First-principles data

Formula	Space group	System	Method	Result	expt.
LiSrSb	Pnma	-	r²SCAN	volume per atom 27.5 Å³/atom	volume = 27.29 Å³/atom (diffraction)
CeTh$_{3}$Fe$_{4}$Si$_{4}$	P4mm	-	r²SCAN	mass density 8.48 g/cm^3; E$_{hull}$ (compound itself excluded from the hull) 8 meV/atom; cohesive energy per atom 5.43 eV atom⁻¹; DOS at E$_{F}$ 0.35 per eV per atom	-
AsO	P3m1	-	r2SCAN+rVV10	net spin moment 0.00 μB/atom	-
RbNa$_{2}$Tl$_{4}$I$_{7}$	I4/mmm	-	HSE	formation energy per atom -1.05 eV atom⁻¹	-
La$_{2}$NSeF	P2$_{1}$/m	-	r²SCAN	formation energy per atom -2.75 eV atom⁻¹	-
Ca$_{2}$ScAlO$_{5}$	Pnma	-	G0W0 from r2SCAN	quasi-particle gap from single-shot GW 5.94 eV	-
KNa$_{3}$Be$_{4}$Sb$_{4}$	P$\bar{3}$m1	-	r²SCAN	mass density 3.62 g/cm^3; E$_{hull}$ (compound itself excluded from the hull) 8 meV/atom; cohesive energy per atom 2.77 eV atom⁻¹	-
KNa$_{5}$Ba$_{3}$O$_{6}$	P2$_{1}$/m	-	PBE0	computed electronic band gap 4.66 eV	-
Pb$_{31}$PdSe$_{32}$	C2/m	-	HSEsol	volume per atom 28.2 Å³/atom	-
Sr$_{3}$AsN	Pnma	-	HSE	computed electronic band gap 1.55 eV	-
(100) MoReO$_{6}$ surface	Fm$\bar{3}$m	-	r²SCAN	r2SCAN energy change on adsorption of H$_{2}$ without dissociation -0.10 eV	-
La$_{4}$N$_{3}$F	Cmmm	-	r²SCAN	mass density 7.01 g/cm^3; E$_{hull}$ (compound itself excluded from the hull) 23 meV/atom; cohesive energy per atom 5.81 eV atom⁻¹; DOS at E$_{F}$ 0.34 per eV per atom	-
Ta2O5	C2221	-	r²SCAN	mass density 8.57 g/cm^3; E$_{hull}$ (compound itself excluded from the hull) -109 meV/atom; cohesive energy per atom 7.39 eV atom⁻¹	Ta2O5 (rhombic): cohesive energy = 7.1745 eV per atom (0 K); Ta2O5 (α (tetragonal)): density = 8.37 g/cm³ (296 K)
paraelectric SbSI	Pnma	-	HSE	computed smallest direct band-gap energy E$_{g}$,dir 2.39 eV; computed band gap including spin-orbit coupling 2.03 eV	smallest direct gap = 1.88 eV (paraelectric, along c, 298 K, E parallel to c, absorption edge), optical gap = 1.95 eV (paraelectric, 300 K, optical absorption edge)
KZnAs	P6$_{3}$/mmc	-	r2SCAN+rVV10	formation energy per atom -0.59 eV atom⁻¹	-
RbLuO2	P63/mmc	(0001) surface	band alignment in G0W0 (on r2SCAN's bands)	ionisation energy of the most stable surface (G₀W₀) 2.77 eV; E$_{vac}$ − E$_{CBM}$ (G_0W_0) -3.22 eV	-